Simulation summary

We ran PBE on lanthanum orthoniobate (LaNbO$_4$) in Pmc2$_1$ and found that its CBM effective mass is 2.06 m_0. When MoC in P63/mmc (on the lattice of MoN) is calculated with PBEsol, the density of electronic states g(E) within roughly 0.4 eV on either side of the Fermi level is 0.341 states/eV per atom. When ordered Si$_{0.5}$Ge$_{0.25}$Sn$_{0.25}$ in Pmm2 is calculated with r2SCAN, the average volume per atom is 24.1 Å³/atom. We ran PBE on Hf4CoSb2 in I4/mcm and found that its magnetic moment per atom is 0.00 Bohr magnetons per atom. We ran SevenNet-0 (machine-learned potential) on Mn3Ir2Al3 in P-6m2 (remark: without LO-TO splitting) and found that its maximum zone-center phonon frequency (no LO-TO splitting) is 362 1/cm. We ran HSE03 on Al$_2$ZrO$_5$ in Cmcm and found that its calculated smallest valence-to-conduction band gap at the same k-point is 6.371 eV. When Sn$_3$SeTe$_2$ in P$\bar{3}$m1 (at 4 GPa) is calculated with PET-OMAD-S (machine-learned potential), the average volume per atom is 27.3 Å³/atom. We ran PET-OMAD-S (machine-learned potential) on TaW$_2$CN$_2$ in P$\bar{6}$m2 and found that its Hill-averaged shear modulus G$_H$ is 207.2 GPa, its aggregate Young's modulus Y (VRH) is 521.7 GPa, its single-crystal elastic constant C11 is 602.1 GPa, its single-crystal elastic constant C12 is 211.6 GPa, its single-crystal elastic constant C13 is 222.4 GPa and its single-crystal elastic constant C33 is 743.1 GPa. We ran PBEsol on MoPt$_2$ in Immm (shear strain of +1.5% between the [001] and [010] directions) and found that its mean NN distance is 2.713 Å, its shortest Mo nearest-neighbour distance is 2.737 Å and its distance from Mo to its farthest first-shell neighbor is 2.781 Å. We ran PBEsol on tetragonal Sr2HfRuO6 in P4/mcc, #124 and found that its magnetic moment per atom is 0.00 Bohr magnetons per atom. When alpha-beryllium dibromide (-3% strain applied along the [001] axis) is calculated with PBE+D3(BJ), the lattice constant a is 5.515 Å, the unit-cell edge length b is 10.55 Å, the c is 5.334 Å, the density is 3.612 g cm⁻³, the mean NN distance is 2.181 Å and the shortest Br nearest-neighbour distance is 2.181 Å. In experiments on BeBr2 (Ibam), a = 5.569, b = 10.405, c = 5.543 Å (diffraction, on the paper's own axes). In experiments on unstrained BeBr2 (orthorhombic, Ibam), the density is 3.465 g/cm³ (298 K). When HfWS$_4$ in C2/m (with the lattice vectors of HfZrS$_4$) is calculated with rev-vdW-DF2, the mean NN distance is 2.499 Å and the ⟨d⟩ from the W site to its 6 NNs is 2.488 Å.